Calculated properties

With PBEsol, we obtain for Al3 P1 Sb2 [I-4m2, #119] (-1% isotropic strain within the (110) plane) a min. optical phonon freq. at Γ (imag. as negative) of 55.92 cm-1, a direction-averaged lattice contribution to the thermal conductivity at 300 K of 21.82 W/mK, an in-plane (⊥ c) lattice thermal conductivity at 300 K of 24.59 W/mK and an orientation-averaged phonon thermal conductivity at 300 K for isotopically pure material of 22.10 W/mK.

Calculations on Cu1 Lu1 S3 Sn1 [P2_1/m, #11] with r²SCAN yield a m_h* (harmonic average over directions) of 0.729 m_e, a VRH shear modulus G of 24.57 GPa, a VRH Young's modulus of 62.65 GPa, a Poisson's ratio (Hill) of 0.275 and a polycrystalline P-wave velocity of 3.660 km/s.

With DD-r2SCANH+SOC, we obtain for Al1 Ga1 Sr1 Te4 [P4/nbm, #125] (using the BaGaAlTe4 cell parameters) a theoretical band-gap energy of 1.88 eV.

With Stillinger-Weber (force field), we obtain for Cd6 S3 Se1 Te2 [P3m1, #156] a VRH shear modulus G of 28.44 GPa, a VRH Young's modulus of 72.00 GPa, a C11 of 87.59 GPa, a C12 of 32.22 GPa, a C13 of 30.65 GPa and a C33 of 99.89 GPa.

With PBEsol, we obtain for Ra3BaO4 [Cmmm] (on the lattice of Ra3SrO4) (remark: without LO-TO splitting) a highest Γ-point phonon frequency of 393 cm-1.

Calculations on Cu1 K1 Na4 O2 Se1 [P4/mmm, #123] (uniaxial strain ∥ [001]: +3%) with HSEsol yield a theoretical direct gap E_g,dir of 2.697 eV.

With r2SCAN+SOC, we obtain for Ba1 Na1 O6 Ta2 [P4/mmm, #123] a N(E) within ~0.2 eV of E_F of 0.170 states/eV per atom.

Calculations on Ag1 Au1 [Pmma, #51] with HSE06 yield a volume per atom of 17.6 Å³/atom.

Calculations on C1 Ca1 F1 O3 Rb1 [P-6m2, #187] with r²SCAN yield a theoretical band-gap energy of 4.97 eV.

Calculations on Fe2 Na2 O1 Te2 [I4/mmm, #139] with LDA (remark: doubtful: it includes the strain energy of another functional's geometry) yield a formation energy from the elements of -0.55 eV/atom.

With HSE06, we obtain for Al2 Co1 Y1 [Cmcm, #63] (uniaxial strain ∥ [100]: +1.5%) (remark: without LO-TO splitting) a highest Γ-point phonon frequency of 343 cm-1.

Calculations on ordered CdSi0.5Ge0.5P0.5As1.5 [P1, #1] with r2SCAN+D3(BJ)-ATM yield a CBM effective mass of 0.08 m_e.

With PBEsol, we obtain for Cu3 Mg1 Pd2 [P4/mmm, #123] (remark: doubtful: the cell is unstable against strain in DFT) a C11 of 119.1 GPa, a C12 of 147.8 GPa, a C13 of 114.6 GPa, a C33 of 167.8 GPa and a C44 of 82.21 GPa.

With PBEsol, we obtain for ordered Mg0.2Zn0.8S0.4Se0.6 [R3m, #160] a theoretical direct gap E_g,dir of 1.445 eV.

With r²SCAN, we obtain for Ag2 Ca4 Co1 Cu1 N2 [I4/mmm, #139] (remark: without LO-TO splitting) a highest Γ-point phonon frequency of 738 cm-1.

Calculations on Cu1 Ga2 Pt1 Ti2 [P-6m2, #187] with r2SCAN+SOC yield a N(E) within ~0.2 eV of E_F of 0.744 states/eV per atom.

Calculations on Ge1 Si5 [I-4m2, #119] with PBEsol yield a theoretical direct gap E_g,dir of 0.490 eV.

Calculations on Hf4 N4 Zr1 [I4/m, #87] with SevenNet-l3i5 (machine-learned potential) yield a C44 of 94.90 GPa, a Poisson's ratio (Hill) of 0.282, a polycrystalline P-wave velocity of 5.315 km/s, a polycrystalline shear wave velocity of 2.928 km/s and an elastic-constant Debye temperature T_D of 412.4 K.

With vdW-DF-cx, we obtain for Al1 Ga1 Ta1 Ti1 [Pmmm, #47] a min. optical phonon freq. at Γ (imag. as negative) of 149.9 cm-1.

Calculations on NaHgSbO4 [I-4] with r²SCAN yield a ρ of 5.292 g/cc, an average nearest-neighbor distance of 1.999 angstrom, a lattice parameter a of 5.788 angstrom, a lattice parameter c of 7.669 angstrom and an average nearest-neighbor distance at the 3-coordinate O site of 2.150 angstrom.

Calculations on Mo3 V2 Zr1 [Cmmm, #65] with PBEsol yield a ρ of 8.697 g/cc, an average nearest-neighbor distance of 2.599 angstrom, a lattice parameter a of 4.513 angstrom, a cell length b of 13.05 angstrom, a lattice parameter c of 3.117 angstrom and an average nearest-neighbor distance at the 8-coordinate Zr site of 2.762 angstrom.

Calculations on RbSnInBr4Cl2 [C2] (-1.6% biaxial strain in the (001) plane) with r²SCAN yield a distance from rubidium to the furthest atom in its first coordination sphere of 3.494 angstrom and an out-of-plane strain ε_⊥ for the (001) orientation of 2.556 %.

Calculations on Be1 S1 Te3 Zn3 [R3m, #160] with r²SCAN yield a formation energy from the elements of -0.60 eV/atom.

Experiment gives Nb1 O4 Y1 (monoclinic fergusonite, C2/c) a band gap of 4.56 eV (powder, 300 K, diffuse reflectance). With GW (G0W0@r2SCAN), we obtain for Nb1 O4 Y1 [P2/c, #13] a theoretical band-gap energy of 5.16 eV.

Calculations on Mg5 Se2 Te4 Zn1 [P3m1, #156] with PBEsol yield a bulk modulus of 41 GPa.

Calculations on monoclinic AlNbO4 (+2% isotropic strain within the (001) plane) with SOGGA yield a theoretical direct gap E_g,dir of 3.761 eV.

With AM05, we obtain for Zn2Cd2Se2TeS [P1] a volume per atom of 25.9 Å³/atom.

Calculations on ordered Al0.25Ga0.75O [P1, #1] with r²SCAN yield a one-third of the trace of the high-frequency dielectric tensor of 3.927 and an orientationally averaged refractive index in the long-wavelength limit of 1.982.

With PBEsol, we obtain for C3 Ca3 Se1 [Cmmm, #65] (uniaxial strain ∥ [010]: +1.5%) (remark: without LO-TO splitting) a highest Γ-point phonon frequency of 1654 cm-1.

With PBEsol, we obtain for Ca2 Cu1 Pt3 [R-3m, #166] a polycrystalline shear wave velocity of 2.257 km/s and an elastic-constant Debye temperature T_D of 288.5 K.

Calculations on Ga2 In5 Sb7 [I-4m2, #119] with r²SCAN yield a lattice parameter a of 4.548 angstrom, a lattice parameter c of 45.15 angstrom, a ρ of 5.569 g/cc and an average nearest-neighbor distance of 2.771 angstrom.

With r²SCAN, we obtain for Ba2 Ni1 O6 Pd1 [P-3m1, #164] a volume per atom of 14.1 Å³/atom.